Q: What does r2SCAN give for Y₃NiLiCuAl₃ (P-62c) (+2.4% isotropic strain within the (0001) plane)?
A: The (0001) out-of-plane strain is -3.623 %.

Q: What does r2SCAN give for dicobalt arsenide (Co₂As) (I4/mmm)?
A: The volume per atom is 12.6 Å³/atom.
In experiments on Co2As (P-62m), the volume is 12.40 Å³/atom (diffraction).

Task: estimate the HSE06 result for GaAlSTeSe (P1) ((100) biaxial strain, ε_∥ = -1.5%, ε_⊥ = 0).
Answer: theoretical minimum direct energy gap 2.873 eV and median ħω of optical transitions 6.087 eV

Q: What does HSE06 give for Zn₃P₂O₈ (P-1)?
A: The theoretical E_gap is 5.23 eV.

Task: estimate the OFR2 result for Ge₂SnSSe₂ (C2) (C2 ordering, 56% unlike pairs) (remark: doubtful: it includes the strain energy of another functional's geometry).
Answer: formation energy -0.25 eV per atom

Q: What does HSE06+D3 give for bismuth oxide fluoride (BiOF) (R-3m)?
A: The electron band mass is 0.53 m_e.

Task: estimate the LDA result for Ca₂Co₂CuO₅ (Amm2) (remark: doubtful).
Answer: DOS within ~0.2 eV of E_F 0.769 states/eV per atom and spin polarization P close to the Fermi level -66.90 %

Task: estimate the vdW-DF-cx result for Sn6Se5Te (P-3m1) (remark: doubtful: it includes the strain energy of another functional's geometry).
Answer: formation energy -0.51 eV per atom

Task: estimate the mBJ result for calcium disulfide (CaS₂) (Pna2₁) (remark: doubtful).
Answer: hole effective mass (harmonic mean over directions) 0.909 m_e

Q: What does r2SCAN give for V₃WTi₂C₆ (C2/m)?
A: The DOS within ~0.4 eV of E_F is 0.410 states/eV per atom.

Task: estimate the PBEsol result for WMo₆ (C2/m) (+1.6% isotropic strain within the (001) plane).
Answer: volume per atom 15.7 Å³/atom

Q: What does PBEsol give for VCuAl (P4/nmm) (-1.5% isotropic strain within the (100) plane)?
A: The DOS within ~0.2 eV of E_F is 0.554 states/eV per atom, the strain energy per atom is 4.355 meV per atom and the mean biaxial stress (tension positive) is -3.190 GPa.

Q: What does r2SCAN give for BeCd₃Te₄ (P-4m2)?
A: The ρ is 5.579 g/cm³, the average nearest-neighbor distance ⟨d_NN⟩ is 2.716 angstrom, the cell parameter a is 4.436 angstrom, the c is 12.96 angstrom and the average distance from the Cd site to its 4 nearest neighbors is 2.818 angstrom.

Q: What does HSE06 give for BaSiSe3 (C2/m)?
A: The cell parameter a is 11.53 angstrom, the cell parameter along the b axis is 9.413 angstrom, the c is 5.440 angstrom, the ρ is 4.540 g/cm³, the average nearest-neighbor distance ⟨d_NN⟩ is 2.466 angstrom and the conventional unit-cell parameter β is 94.36 deg.

Q: What does SevenNet-0 (machine-learned potential) give for Rb₂CaF₂I₂ (I4/mmm)?
A: The second-order elastic constant C44 is 5.98 GPa, the VRH Poisson's ratio is 0.267, the polycrystalline longitudinal sound velocity is 2.750 km s⁻¹, the transverse acoustic velocity v_T in polycrystalline form is 1.550 km s⁻¹ and the θ_D^el is 162.3 K.

Q: What does r2SCAN give for Lu₂ScAlO₆ (C2/m) (under uniaxial strain of -3% in the [010] direction)?
A: The theoretical minimum direct energy gap is 4.426 eV.

Task: estimate the HSE06 result for ordered Ta₁.₅Nb₁.₅Pt (Pmm2).
Answer: θ_D^el 345.4 K

Task: estimate the SevenNet-0 (machine-learned potential) result for Ta₂Nb₅ (C2/m).
Answer: lowest zone-center optical phonon frequency (negative if imaginary) 75.63 1/cm

Task: estimate the PET-OMat-S (machine-learned potential) result for ordered Zn₀.₂Mg₀.₈Se₀.₂Te₀.₈ (Imm2) (remark: without LO-TO splitting).
Answer: highest-frequency Γ mode without LO–TO splitting 290 1/cm

Q: What does optPBE-vdW give for ordered Cd₀.₆₂₅Zn₀.₃₇₅Se₀.₇₅Te₀.₂₅ (R3m) (remark: doubtful: it includes the strain energy of another functional's geometry)?
A: The formation energy is -0.55 eV per atom.

Task: estimate the MEAM (force field) result for Ni3Fe2Co (Cm).
Answer: bulk modulus 188 GPa

Task: estimate the r2SCAN result for Ru5Co2 (C2/m) (spins parallel).
Answer: DOS within ~0.4 eV of E_F 1.022 states/eV per atom, spin polarization P close to the Fermi level -14.82 % and max. atomic spin moment m_s 2.023 Bohr magnetons

Task: estimate the r2SCAN+SOC result for HfCoGa₂ (Cmcm) (+2% isotropic strain within the (100) plane).
Answer: DOS within ~0.2 eV of E_F 0.395 states/eV per atom

Task: estimate the r2SCAN result for Hf₃InP (Cmcm) (under uniaxial strain of +0.8% in the [010] direction).
Answer: DOS within ~0.2 eV of E_F 0.625 states/eV per atom

Q: What does SevenNet-0 (machine-learned potential) give for MgHf2C (R3m) (remark: without LO-TO splitting)?
A: The highest-frequency Γ mode without LO–TO splitting is 516 1/cm.

Task: estimate the PBEsol result for SrMgAg₅ (I-4m2) (+1% isotropic strain within the (001) plane).
Answer: volume per atom 20.2 Å³/atom

Task: estimate the PBEsol+SOC result for NiCu₂ (Cmmm) (keeping the NiAu₂ lattice).
Answer: theoretical E_gap 0.00 eV

Task: estimate the PBEsol result for Ir₈Li₃ZnGe₄ (I4/mmm).
Answer: ρ 15.22 g/cm³, average nearest-neighbor distance ⟨d_NN⟩ 2.551 angstrom, cell parameter a 5.984 angstrom, c 11.66 angstrom and average distance from the Ir site to its 14 nearest neighbors 2.740 angstrom

Q: What does PBEsol give for Ti4AuIn3 (P4/mmm) (remark: without LO-TO splitting)?
A: The highest-frequency Γ mode without LO–TO splitting is 240 1/cm.

Q: What does HSE06 give for TaPt₆Pb (Cmmm) (Cmmm configuration)?
A: The DOS within ~0.4 eV of E_F is 0.459 states/eV per atom.

Q: What does r2SCAN give for NaF2H (R-3m) (remark: doubtful)?
A: The hole effective mass (harmonic mean over directions) is 4.405 m_e.

Q: What does HSE06 give for Bi3O4I (P4/mmm)?
A: The theoretical minimum direct energy gap is 2.628 eV and the hole effective mass (harmonic mean over directions) is 0.682 m_e.